| Compound | Space group | Case | Theory | Remark | Result | lab value |
|---|---|---|---|---|---|---|
| Fe<sub>2</sub>CoPt<sub>4</sub>Cu | P4mm | - | DFT-r2SCAN | - | V/N 14 Å^3/atom | - |
| Cu<sub>3</sub>AsS<sub>4</sub> | Pmn2<sub>1</sub> | - | DFT-HSE06 | - | V/N 18 Å^3/atom | volume 18.37 Å³/atom (diffraction) |
| Sc3Ni6Sn5 | Immm | neutral Ni vacancy, Ni-rich | DFT-r2SCAN | - | ΔE<sub>f</sub> 0.7 eV | - |
| TaPtTe<sub>5</sub> | Cmcm | - | rev-vdW-DF2 | - | V/N 28 Å^3/atom | - |
| BaLaAlO<sub>4</sub> | P2<sub>1</sub>2<sub>1</sub>2<sub>1</sub> | - | a fit to the RPA's screening (on r²SCAN's bands) | - | screening wave vector 1.40 Å⁻¹ | - |
| Cu<sub>15</sub>Sn<sub>4</sub> | I-43d | - | DFT-r2SCAN | - | V/N 14 Å^3/atom | - |
| orthorhombic dinickel germanide | - | - | DFT (LDA) | - | bulk modulus K 211 GPa | - |
| ZnSn<sub>2</sub>As<sub>3</sub> | Cc | - | DFT-r2SCAN | - | density 5.34 g/cm^3; energy above the convex hull of competing phases 103 meV/atom; E<sub>coh</sub> per atom 2.86 eV/atom; total density of states (TDOS) at E<sub>F</sub> 0.36 per eV per atom | - |
| aluminum tantalate | Pbcn | - | DFT-r2SCAN | - | modulus of rigidity (G) 145 GPa; E 367 GPa | - |
| MnFeGa | Pnma | - | DFT-r2SCAN | - | maximum local moment m<sub>max</sub> 3.38 μB; volume magnetization μ<sub>0M</sub> 1.69 T; abs((N_↑ − N_↓)/(N_↑ + N_↓)) at E<sub>F</sub> 27 %; energy of the lowest non-ferromagnetic order relative to the ferromagnetic state 96 meV per magnetic atom | - |
| In<sub>2</sub>V<sub>2</sub>O<sub>7</sub> | Fd-3m | - | r²SCAN+U+rVV10 | - | V/N 11 Å^3/atom | - |
| cubic silver phosphate | - | V<sub>Ag</sub>[0] | DFT-r2SCAN | - | change in net magnetic moment per vacancy 0.00 μB | - |
| perovskite YVO<sub>3</sub> | Pnma | - | r²SCAN+rVV10 | the magnetic order is undecided | maximum local moment m<sub>max</sub> 1.50 μB; volume magnetization μ<sub>0M</sub> 0.42 T | ordered moment 1.72 μB (for V, at 10 K, by neutron diffraction, on a single crystal) |
| Al<sub>4</sub>GeO<sub>8</sub> | C2/m | Fe<sub>i</sub> | r²SCAN, against HSE06's band edges | - | donor energy level below the bottom of the conduction band 1.45 eV; acceptor ionisation energy (E<sub>A</sub> − E<sub>V</sub>) 4.49 eV; ionisation energy of the defect's deepest level with respect to the closer band edge 2.06 eV | - |
| (110) La<sub>2</sub>WO<sub>6</sub> surface | Pmn2<sub>1</sub> | - | DFT-r2SCAN | - | surface formation energy 0.8 J m⁻² | - |
| (031) Mo<sub>2</sub>Ni<sub>6</sub>P<sub>3</sub> surface | Pmmn | nonmagnetic calculation | DFT-r2SCAN | - | work function 4.5 eV | - |